Computed values

Task: estimate the GGA-PBEsol result for PtCo5 (P-62m, no. 189).
Answer: bulk modulus 248 GPa

Q: What does WC give for Ba2PdHg3Ga4 (P-4m2, no. 115) (in the unit cell of Ba2PdAu3Ga4)?
A: The D(E) averaged from about 0.2 eV below to about 0.2 eV above EF is 0.481 states/eV per atom.

Q: What does GGA-PBEsol give for Cs2ScI5 (P4/mmm, no. 123) (remark: doubtful)?
A: The electron effective mass is 2.28 mₑ.

Q: What does r2SCAN meta-GGA give for TiNb3Ga4 (Pmm2) (+3% biaxial strain in the (001) plane)?
A: The D(E) averaged from about 0.2 eV below to about 0.2 eV above EF is 0.446 states/eV per atom, the elastic strain energy is 26.17 meV per atom and the half-trace of the in-plane stress tensor (compression negative) is 8.081 GPa.

Task: estimate the HSE06 hybrid DFT result for ordered Pb2CdTe0.5S0.5Se2 (C2, no. 5) ((100) in-plane biaxial strain of -0.8%).
Answer: calculated band gap 0.71 eV

Task: estimate the GGA-PBEsol result for BaTa2As2O11 (R-3m, no. 166) (+1.5% shear, axes [1-100] and [11-20]) (remark: doubtful).
Answer: directional harmonic mean hole mass ⟨1/mh*⟩⁻¹ 1.547 mₑ

Q: What does N12 give for MnB4 (Immm, no. 71)?
A: The heat of formation is -0.39 eV/atom.

Q: What does GFN1-xTB (tight binding) give for brookite TiO2 (Pbca) (remark: doubtful)?
A: The electron effective mass is 2.81 mₑ.
In experiments on TiO2 (anatase, I41/amd), the electron mass is 1 m_e (single crystal).

Task: estimate the r2SCAN meta-GGA result for ordered AgSnSi0.5Ge0.5Se4 (C2, no. 5) (-3% biaxial (010) strain at constant perpendicular cell length).
Answer: calculated band gap 0.00 eV

Task: estimate the vdW-DF result for K3AsP2 (C2/c, no. 15) (+1.6% strain applied along the [100] axis).
Answer: elastic strain energy 0.440 meV per atom and longitudinal stress in uniaxial tension (+) or compression (−) 0.260 GPa

Task: estimate the TM result for NbV2Se4Te2 (P3m1, no. 156) (in the unit cell of NbMo2Se4Te2).
Answer: D(E) averaged from about 0.2 eV below to about 0.2 eV above EF 0.541 states/eV per atom, spin polarisation in the vicinity of the Fermi level -20.21 % and maximum spin magnetic moment on a single atom 0.971 μ_B

Q: What does HSE06 hybrid DFT give for In2Ga3Al2N7 (R3m)?
A: The calculated direct band gap is 1.747 eV.

Task: estimate the GGA-PBEsol result for AgAlSTe (C2, no. 5) (C2-ordered).
Answer: energy relative to the I212121 ordering 6.302 meV per atom

Q: What does MACE-MPA-0 (machine-learned potential) give for Bi2Au2Sn (P3m1) (remark: doubtful: it relaxed to a cell whose proportions differ from the given one's by over 8%)?
A: The V/N is 27.5 Å³ per atom.

Q: What does SevenNet-l3i5 (machine-learned potential) give for Ca2AlO4 (I4/mmm, no. 139)?
A: The bulk modulus is 134 GPa.

Q: What does HSE06+D3 give for ScSCl (R3m, no. 160)?
A: The density ρ is 2.113 g/cm^3, the mean distance to the closest neighbouring atom is 2.335 Å, the a-axis length is 4.059 Å, the lattice parameter c is 18.58 Å and the average distance from the Sc site to its 4 nearest neighbors is 2.427 Å.

Q: What does GGA-PBEsol give for Rh3NiCu2 (P4mm, no. 99)?
A: The V/N is 12.4 Å³ per atom.

Task: estimate the CHGNet 0.3.0+D3(BJ) (machine-learned potential) result for VS2H (R3m, no. 160) (+2% strain applied along the [1-100] axis) (remark: doubtful: it relaxed to a cell whose proportions differ from the given one's by over 8%).
Answer: elastic strain energy 1.666 meV per atom and longitudinal stress in uniaxial tension (+) or compression (−) 2.452 GPa

Q: What does BEEF-vdW give for NiGe (C2/m)?
A: The V/N is 13.9 Å³ per atom.
Measurements on NiGe (Pnma) find a volume of 13.40 Å³/atom (diffraction).

Task: estimate the GFN1-xTB (tight binding) result for B7N4P3 (I-4m2, no. 119) (+2% strain applied along the [100] axis).
Answer: V/N 8.4 Å³ per atom

Task: estimate the PET-OMAD-S (machine-learned potential) result for In5AlAs4Sb2 (P3m1, no. 156).
Answer: V/N 29.3 Å³ per atom

Q: What does r²SCAN0 give for Ga4AlB3P8 (Pmm2, no. 25)?
A: The calculated direct band gap is 2.013 eV.

Task: estimate the SG4 result for β-NbPt3 (under 5 GPa).
Answer: V/N 15.1 Å³ per atom
When NbPt3 (P21/m) at ambient pressure is measured, the volume is 15.35 Å³/atom (diffraction).

Task: estimate the r2SCAN meta-GGA result for BaAu2P2 (I4/mmm, no. 139).
Answer: heat of formation -0.52 eV/atom